Computed values

Formula; Symmetry; Case; Method; Remark; Result; measured
CsCrW2O8; Pccm; -; PBE+U; -; "lattice constant a 4.982 Å; lattice constant b 9.564 Å; lattice constant c 7.970 Å"; -
Sb2SeTe2; -; sheet, +4.8% biaxial strain in its plane; HSE06; -; ionization energy 5.7 eV; -
KTe2Se6; R-3m; -; r²SCAN; -; formation energy 0.0 eV/atom; -
corundum-type indium(III) oxide; -; -; optB88-vdW; doubtful: it includes the strain energy of another functional's geometry; formation energy -1.8 eV/atom; formation enthalpy -925.92 kJ/mol (α, 298 K)
ZnTe (zinc telluride); P3m1; -; PBE0@PBE; -; calculated band gap 2.8 eV; "ZnTe (phase not stated): band gap 2.26 eV (300 K, direct; zincblende and wurtzite not distinguished)"
In2PSb; P-4m2; -; PBE+D4; -; volume 30 Å³/atom; -
H2CdGeO4; Pm; ε_biax = -3% in the (001) plane; SevenNet-l3i5 (machine-learned potential); -; "energy relative to the unstrained cell 11.43 meV/atom; mean in-plane stress, positive in tension -6.662 GPa"; -
GaAlBN3; P3m1; -; WC; -; mean electron effective mass 0.36 m_e; -
RuAl2; I4/mmm; -; SCAN; -; lowest optical phonon at the zone centre (negative if imaginary) 255.8 cm⁻¹; -
SnSiC2; Pmm2; -; rev-vdW-DF2; -; formation energy 0.7 eV/atom; -
Pb3C2Ge; Imm2; -; rev-vdW-DF2; -; density of states within about 0.2 eV of the Fermi level 0.165 states/eV per atom; -
Bi5AsSe3Te3; P3m1; -; SevenNet-0+D3(BJ) (machine-learned potential); -; formation energy -0.2 eV/atom; -
TaSe4; P4/mcc; -; WC; -; formation energy -0.5 eV/atom; -
CsRbSnI6; F-43m; ε_biax = -0.75% in the (111) plane; PET-OMat-S (machine-learned potential); -; "energy relative to the unstrained cell 0.325 meV/atom; mean in-plane stress, positive in tension -0.139 GPa"; -
anti-CdI2-type silver(I) oxide; -; -; PBE; -; elastic Debye temperature 218.3 K; Ag2O (Pn-3m): Debye temperature 90 K
BP (boron phosphide); P63/mmc; -; PBE; -; volume 10 Å³/atom; BP (F-43m): volume 11.77 Å³/atom (diffraction)